Computed values

monoclinic Eu(OH)₂I (P2₁/m, no. 11) | r2SCAN | volume: 15.3 A^3/atom
trigonal K₂LiAlH₆ (potassium lithium aluminum hydride) (P-3m1, no. 164) | r2SCAN | volume: 13.2 A^3/atom
rhombohedral LiMn₂AsO₆ (R3, no. 146) | r2SCAN+U | volume: 9.9 A^3/atom
trigonal Ag₃Bi₂O₆Cl (P-31m, no. 162) | r2SCAN+rVV10 | volume: 16.4 A^3/atom
Lu10O11(SeO3)4 (P1) | HSE06 | volume: 14.0 A^3/atom
triclinic NiSe₆Cl₂ (P-1, no. 2) | r2SCAN+rVV10 | volume: 25.1 A^3/atom
cubic intermetallic Ti₂RuPd (Fm-3m, no. 225) | PBE | volume: 15.3 A^3/atom
C14 MgCo₂ (P6₃/mmc, no. 194) | r2SCAN | volume: 13.2 A^3/atom
Ta2Co (I4/mcm) | r2SCAN | volume: 15.3 A^3/atom; vs lab value: volume 15.49 Å³/atom (diffraction)
trigonal TaRh₂B₂ (tantalum rhodium boride) (P3₁, no. 144) | PBE | volume: 11.4 A^3/atom
Ce2O3 (P-3m1) | r2SCAN+U | volume: 15.9 A^3/atom; vs lab value: Ce2O3 (P321): volume 15.80 Å³/atom (diffraction)
monoclinic CsGaHP₃O₁₀ (P2/c, no. 13) | r2SCAN | volume: 14.5 A^3/atom; vs lab value: volume 14.36 Å³/atom (295 K, diffraction)
MnCoRhIr (P4/mmm) | r2SCAN | volume: 13.3 A^3/atom
tetragonal YCuOSe (P4/nmm, no. 129) | r2SCAN | volume: 16.4 A^3/atom
tetragonal sodium manganese dioxide (I4₁/amd, no. 141) | r2SCAN | volume: 10.6 A^3/atom; vs lab value: NaMnO2 (C2/m): volume 10.70 Å³/atom (diffraction)
tetragonal NaVN₂ (sodium vanadium nitride) (P4/nmm, no. 129) | r2SCAN+rVV10 | volume: 12.5 A^3/atom
alpha-germanium monotelluride | optB88-vdW | volume: 28.4 A^3/atom; vs lab value: GeTe (Fm-3m): volume 26.81 Å³/atom (diffraction)
tetragonal Ca₂FePt₇P₃ (calcium iron platinum phosphide) (I-4m2, no. 119) | r2SCAN | volume: 16.7 A^3/atom
rhombohedral potassium metaarsenate (R-3, no. 148) | r2SCAN | volume: 19.3 A^3/atom; vs lab value: KAsO3 (P21/c): volume 17.18 Å³/atom (100 K, diffraction)
tetragonal LiTl₂TaS₄ (lithium thallium tantalum sulfide) (I-4, no. 82) | PBE | volume: 28.1 A^3/atom
cubic manganese hexafluorosilicate (Fm-3m, no. 225) | r2SCAN | volume: 13.6 A^3/atom
monoclinic GdZnI₅ (gadolinium zinc iodide) (C2/c, no. 15) | r2SCAN | volume: 45.1 A^3/atom
tetragonal Cs₃BaF₅ (cesium barium fluoride) (I4/mcm, no. 140) | r2SCAN | volume: 25.5 A^3/atom
cubic intermetallic PmPt₆Bi (Fm-3m, no. 225) | r2SCAN | volume: 17.8 A^3/atom